First-principles data

## Hf2SnSiO8 in I-4m2
B3LYP results
theoretical maximum gap around the Fermi energy: 5.634 eV
theoretical ε(lowest unoccupied) − ε(highest occupied): 5.634 eV

## hexagonal ordered Sn<sub>1.5</sub>Si<sub>1.5</sub>N<sub>4</sub> in P-6
BLYP results
theoretical maximum gap around the Fermi energy: 1.516 eV
theoretical ε(lowest unoccupied) − ε(highest occupied): 1.516 eV

## orthorhombic Pt<sub>4</sub>Ti<sub>4</sub>Ge<sub>3</sub>Si in Amm2
DFT (PBEsol) results
theoretical maximum gap around the Fermi energy: 0.879 eV
theoretical ε(lowest unoccupied) − ε(highest occupied): 0.879 eV

## monoclinic Al<sub>3</sub>SbP<sub>2</sub> in Cc
DFT-LDA results
theoretical maximum gap around the Fermi energy: 1.116 eV
theoretical ε(lowest unoccupied) − ε(highest occupied): 1.116 eV

## Cs₂PtCl₆ (cesium hexachloroplatinate) in Fm-3m, Se_Cl center, 1 of 24 replaced
r2SCAN0 results
remark: doubtful
theoretical maximum gap around the Fermi energy: 2.660 eV
lab value: undoped Cs2PtCl6 (Fm-3m): optical gap = 2.16 eV (powder)

## rhombohedral gallium phosphide (GaP) in R-3m, In replacing Ga (In<sub>Ga</sub>), sublattice concentration 1/26
DFT (PBEsol) results
theoretical maximum gap around the Fermi energy: 0.673 eV
theoretical ε(lowest unoccupied) − ε(highest occupied): 0.673 eV
lab value: undoped GaP (zinc blende, F-43m): band gap = 2.34 eV (10 K)

## hexagonal Zn<sub>2</sub>MgO<sub>3</sub> in P6<sub>3</sub>mc, neutral vacant O site (Va<sub>O</sub>) (next to 1 Mg and 3 Zn), periodic cell with 36 atoms
HSE06@PBE results
theoretical maximum gap around the Fermi energy: 1.794 eV
theoretical ε(lowest unoccupied) − ε(highest occupied): 1.794 eV
lab value: Zn2MgO3 (alloy, P63mc): band gap = 3.99 eV (film, optical transmission)

## trigonal ordered Ga<sub>0.375</sub>Al<sub>0.625</sub>N in P3m1, Pb replacing Ga (Pb<sub>Ga</sub>) (site 2 of 3), dopant: Pb, 16.7%
PBE+D3 results
remark: doubtful: the moment doesn't fit the electron count, so bands are partly filled on this k-mesh
theoretical maximum gap around the Fermi energy: 0.223 eV
theoretical ε(lowest unoccupied) − ε(highest occupied): 0.000 eV